Calculated properties

β-LiAl; DFT-PBEsol; formation energy -0.17 eV/atom [observed: formation enthalpy = -48.6 kJ/mol (experimental value quoted from Barin's thermochemical tables)]
monoclinic CuF2; rVV10; formation energy -1.67 eV/atom [observed: formation enthalpy = -131.2 kcal/mol, or -1.896 eV/atom (298 K)]
FeCr2O4 [Fd-3m]; rVV10; formation energy -1.88 eV/atom [observed: formation enthalpy = -1444.7 kJ/mol (chromite, 298 K)]
chalcopyrite ZnSnAs2 [I-42d]; vdW-DF3-opt2; formation energy -0.17 eV/atom [observed: formation enthalpy = -58.6 kJ/mol, or -0.152 eV/atom]
LiBO2 [P2_1/c]; PET-MAD (a learned potential that was trained on r2SCAN), at its own relaxed structure and not DFT's; formation energy -2.56 eV/atom [observed: formation enthalpy = -1018 kJ/mol (monoclinic)]
UB4 [P4/mbm]; PBE+D3; formation energy -0.52 eV/atom [observed: formation enthalpy = -58.7 kcal/mol, or -0.509 eV/atom (298 K)]
C15 NbCo2, on the r2SCAN structure; RPA (remark: from ferromagnetic hcp Co); formation energy -0.03 eV/atom [observed: formation enthalpy = -0.198 eV/atom (298 K)]
ZrSnS3 [Pnma]; LAK; formation energy -1.30 eV/atom
Lu5Sn3 [P6_3/mcm]; PBE+D3; formation energy -0.69 eV/atom
ScNi [Pm-3m]; RPBE; formation energy -0.49 eV/atom [observed: formation enthalpy = -89.4 kJ/mol (powder, direct synthesis calorimetry)]
K2S [Fm-3m]; RPBE; formation energy -1.03 eV/atom [observed: formation enthalpy = -1.315 eV/atom (298 K)]
fcc YH2, on the r2SCAN structure; RPA; formation energy -0.76 eV/atom [observed: formation enthalpy = -226 kJ/mol (from hydrogen-saturated metal and H2 gas, van't Hoff plot)]